According to LDA, molybdenum dioxide (space group P-3m1) (remark: doubtful: it includes the strain energy of another functional's geometry) has a relative total energy (Fd-3m phase taken as zero) of -12.57 meV per atom.

According to r²SCAN, the indium scandium aluminum nitride InScAl2N4 (space group P-42m) has a theoretical minimum direct energy gap of 3.048 eV.

According to PET-OMat-S (machine-learned potential), 2H-SiC (space group P63mc) (+0.75% biaxial strain in the (0001) plane) (remark: without LO-TO splitting) has a top zone-centre optical mode of 798 cm⁻¹. When unstrained SiC (3-layer polytype, F-43m) is measured, the highest zone-centre phonon is 795 cm⁻¹ (Raman).

According to PBE, RhCo intermetallic (space group P-3m1) has a length of lattice vector a of 2.653 Å, a lattice constant c of 8.388 Å, a ρ of 10.51 g/cc, an average nearest-neighbor distance ⟨d_NN⟩ of 2.522 Å, a d_min(Rh–first shell) of 2.587 Å and a maximum first-shell bond length around rhodium of 2.761 Å.

According to PBE, Sc2O3 (space group Pna21) (remark: doubtful: it includes the strain energy of another functional's geometry) has an E_form of -3.6 eV per atom. Measurements on Sc2O3 (Ia-3) find a formation enthalpy of -1909.9 kJ/mol (298 K).

According to PBE, HfTiWN3 (space group P3m1) has a theoretical bandgap energy of 0.0 eV.

At the SevenNet-0 (machine-learned potential) level, the indium gallium aluminum nitride In3Ga2AlN6 (space group Cm) shows a θ_D from the mean sound velocity of 461.9 K.

According to PBEsol, Pt2Co2GeSi3 (space group Pm) (+1.2% biaxial strain in the (001) plane) has a DOS near E_F (about ±0.2 eV) of 0.230 states/eV per atom, an E_strain of 3.908 meV per atom and an average in-plane stress (tensile positive) of 3.806 GPa.

At the PBEsol level, alpha-tungsten shows a θ_D from the mean sound velocity of 377.5 K. In experiments on it, the Debye temperature is 383 K (calorimetric, limit T to 0 K).

At the PBEsol level, YCo4Al8 (space group I4/mmm) shows a ρ of 4.947 g/cc, an average nearest-neighbor distance ⟨d_NN⟩ of 2.539 Å, a length of lattice vector a of 8.472 Å, a lattice constant c of 5.055 Å and an average nearest-neighbor distance at the 10-coordinate Co site of 2.528 Å.

At the PBEsol level, lanthanum tantalate (space group P-4m2) shows an E_form of -3.0 eV per atom.

According to PBEsol, Bi2VPO8 (space group I-4) has a hole conductivity effective mass (directional harmonic mean) of 1.052 m₀.